Computed values

Formula  Symmetry  Case  Functional  Result  observed
tetragonal Cs2PbCl2At2  #139  P = 3 GPa  BEEF-vdW  lowest zone-centre optic mode frequency (negative when imaginary) 21.57 cm-1  -
Ca2V2O7  P-1  +1.5% uniaxial strain along [010]  DFT-HSE06  computed minimum vertical band gap 4.578 eV  unstrained Ca2V2O7 (P-1): band gap 2.67 eV (powder, UV-visible absorption edge)
GaPSe4  P-42c  at 1 GPa  rVV10  computed band gap 1.00 eV  -
Ga2AlAs3  P3m1  at 4 GPa  PET-MAD-S 1.6+D3(BJ) (machine-learned potential)  volume per atom 21.3 Å³/atom  -
monoclinic InAlGa2N3As  #6  -  DFT-r2SCAN  electronic density of states near the Fermi level (within about 0.2 eV) 0.062 states/eV per atom  -
monoclinic Zr3S3Se2Te  #8  biaxially strained by -0.75% in the (001) plane  HSE06+D3(BJ)  computed minimum vertical band gap 0.639 eV  -
monoclinic Sc4AsSbPBi  #10  -  SCAN+rVV10  electronic density of states near the Fermi level (within about 0.4 eV) 0.148 states/eV per atom; energy of mixing ΔE_mix (reference states: Sc4AsSb2Bi and Sc4AsP2Bi, both in space group P2/m) 75.03 meV per atom  -
tetragonal PdNi2Al  #123  -  v2-sregTM  computed band gap 0.00 eV  -